Computed values

Crystal, Symmetry, Case, Functional, Remark, Maximum zone-center phonon frequency (no LO-TO splitting) [cm-1], measured
trigonal MgCdPI, "P3m1, no. 156", (0001)-plane biaxial strain: +1%, PBE+D3(BJ), without LO-TO splitting, 398, -
rhombohedral YLuScAlO6, "R3, no. 146", -, MACE-MPA-0 (machine-learned potential), without LO-TO splitting, 611, -
alpha-LiH2N, "I-4, no. 82", "under biaxial strain of -4.5% in the (110) plane, other dimensions fixed", DFT-PBEsol, without LO-TO splitting, 3409, "unstrained LiH2N (tetragonal lithium amide, I-4): highest zone-centre phonon = 3324 cm⁻¹ (powder, Raman microscopy)"
trigonal PdTe2 (palladium ditelluride), "P-3m1, no. 164", -, CHGNet 0.3.0 (machine-learned potential), without LO-TO splitting, 143, -
trigonal BaSr2O3, "P-3m1, no. 164", -2% uniaxial deformation along [0001], rigid-ion Morse (force field), without LO-TO splitting, 454, -
zinc-blende ZnS, -, (001)-plane biaxial strain: -1.5%, DFT-PBE, without LO-TO splitting, 271, unstrained ZnS (F-43m): highest zone-centre phonon = 277 cm⁻¹ (Raman scattering at room temperature)
cubic perovskite KBiO3, Pm-3m, -, BLYP, without LO-TO splitting, 439, -
tetragonal GeSi5N8, "I-4, no. 82", -, DFT (LDA), without LO-TO splitting, 951, -
SnS, P63mc, on the lattice of PbS, r²SCAN+rVV10, without LO-TO splitting, 247, -
cubic InFeO3, "Pm-3m, no. 221", -, DFT-PBE, without LO-TO splitting, 571, -
B1 gallium arsenide, -, -, PBEsol+D3, without LO-TO splitting, 140, "GaAs (F-43m): highest zone-centre phonon = 269.1 cm⁻¹ (polycrystal, 295 K, micro-Raman)"
trigonal Cd2Mn2SeTe3, "P3m1, no. 156", -, SevenNet-l3i5 (machine-learned potential), without LO-TO splitting, 165, -
trigonal Mg3SSe2, "P3m1, no. 156", -1% uniaxial deformation along [11-20], DFT-PBE, without LO-TO splitting, 351, -
tetragonal CdHgSe2, "P-4m2, no. 115", "under biaxial strain of -4.5% in the (001) plane, other dimensions fixed", PET-OMat-S (machine-learned potential), without LO-TO splitting, 194, -
cubic Cu2O (cuprous oxide), "Pn-3m, no. 224", -1.5% uniaxial deformation along [111], MACE-MPA-0+D3(BJ) (machine-learned potential), without LO-TO splitting, 635, unstrained Cu2O (Pn-3m): highest zone-centre phonon = 79 meV (Γ4- (Γ15-) mode)
tetragonal WGeSi, "I4mm, no. 107", external pressure of 12 GPa, DFT (r2SCAN), without LO-TO splitting, 402, -